First-principles data

LDA run on Cu2PbSe2Te (Imm2) finished: computed band gap = 0.0 eV
PBEsol run on Co2FeSi (No. 123) finished: bulk modulus K = 228 GPa
r2SCAN run on V2TaZrO6 (No. 146) finished: spin polarization around the Fermi energy = -99.99 %, max. atomic spin moment ms = 2.401 μ_B
LDA run on PtSn2HfSe8 (No. 10) (remark: doubtful: the gap is so narrow that the bands may be inverted) finished: conduction-band effective mass = 0.47 m_e
SevenNet-0 (machine-learned potential) run on Cd2Mg2S3Se (No. 166) finished: mean atomic volume = 20 Å^3/atom
r2SCAN run on HfPb2O4 (No. 139) finished: mean atomic volume = 15 Å^3/atom
PBEsol run on C40 TiSi2 (P6222), +1% uniaxial strain along [1-100] finished: mean atomic volume = 14 Å^3/atom [observed: unstrained TiSi2 (Fddd): volume 14.14 Å³/atom (diffraction)]
r2SCAN run on BiSr2SbO2S3 (No. 2), P-1 order with 80% unlike pairs finished: conduction-band effective mass = 0.40 m_e
HSE06+D3 run on C6H12Se2 (P-1), at 1.5 GPa (remark: doubtful) finished: directionally averaged hole effective mass (harmonic mean) = 3.669 m_e
PBEsol run on ZnSiO3 (No. 155), -0.5% biaxial strain in the (0001) plane finished: conduction-band effective mass = 0.32 m_e
HISS run on Pt10PbGe (Pmmm) finished: density of states within about 0.4 eV of the Fermi energy = 0.512 states/eV per atom
MGGAC run on SnCdK2I6 (No. 146), +2% biaxial strain in the (0001) plane finished: conduction-band effective mass = 0.38 m_e
WC run on AgPdNb (No. 107) (remark: doubtful: the average over energy may be far from the value at the Fermi level itself, and can even change the other way) finished: density of states within about 0.2 eV of the Fermi energy = 0.572 states/eV per atom
revTPSS run on MoSnO4 (No. 109) finished: density of states within about 0.4 eV of the Fermi energy = 0.192 states/eV per atom, spin polarization around the Fermi energy = 74.53 %, max. atomic spin moment ms = 1.747 μ_B
DD-RSH-CAM run on Pb2GeO4 (No. 139), on the lattice of Ca2GeO4 finished: strong-absorption edge at α = 10 × 10⁴ cm⁻¹ = 3.552 eV, R at 589 nm = 18.75 %, refractive index at 589 nm = 2.528, imaginary refractive index (589 nm) = 0.000, refractive index at 193 nm = 2.758, imaginary refractive index (193 nm) = 0.942
PBEsol run on Cu2Ge3Se5 (No. 166) finished: computed band gap = 0.0 eV
r2SCAN run on CmCl3 (No. 176) finished: net spin moment = 1.8 μB per atom
PBEsol run on BaGe7P10 (No. 1) finished: conduction-band effective mass = 0.37 m_e
HSE06 run on Na2BrI (P4/mmm) finished: computed band gap = 4.9 eV
PET-OMAD-S (machine-learned potential) run on Pb2Pt2La (No. 129) finished: mean atomic volume = 24 Å^3/atom
TM run on InHg2CsTe4 (No. 23) finished: mean atomic volume = 39 Å^3/atom
r2SCAN+D3(BJ) run on PtZrSe3Te (No. 8), at 0.5 GPa finished: length of lattice vector a = 14.11 Å, unit-cell parameter b = 3.743 Å, unit-cell edge length c = 6.267 Å, density ρ = 7.238 g/cm^3, avg. NN distance rNN = 2.580 Å, minimum first-shell distance around Se = 2.530 Å
r2SCAN+SOC run on PtV5C2 (No. 71) finished: density of states within about 0.2 eV of the Fermi energy = 0.897 states/eV per atom
r2SCAN+rVV10 run on ZrPbN2 (No. 166) finished: directionally averaged hole effective mass (harmonic mean) = 0.332 m_e
LDA run on cubic double perovskite TaAlSr2O6 finished: computed minimum direct band gap = 3.635 eV
PET-MAD-S 1.6 (machine-learned potential) run on Ti8SiGeC4S2 (No. 44) finished: mean atomic volume = 13 Å^3/atom
LDA run on ReMoNb2S8 (No. 156) (remark: doubtful: it includes the strain energy of another functional's geometry) finished: enthalpy of formation = -1.0 eV/atom
B3LYP run on ZrHf3O8 (No. 9) finished: computed band gap = 5.2 eV
PBEsol run on FeLiS2 (No. 141) finished: net spin moment = 0.6 μB per atom
PBEsol run on In6AsS4 (No. 63) finished: mean atomic volume = 25 Å^3/atom
PBEsol run on SnCuAg2 (No. 123) finished: mean atomic volume = 17 Å^3/atom
r2SCAN-L run on NiCo5MoTa (No. 123) (remark: doubtful: it includes the strain energy of another functional's geometry) finished: enthalpy of formation = -0.1 eV/atom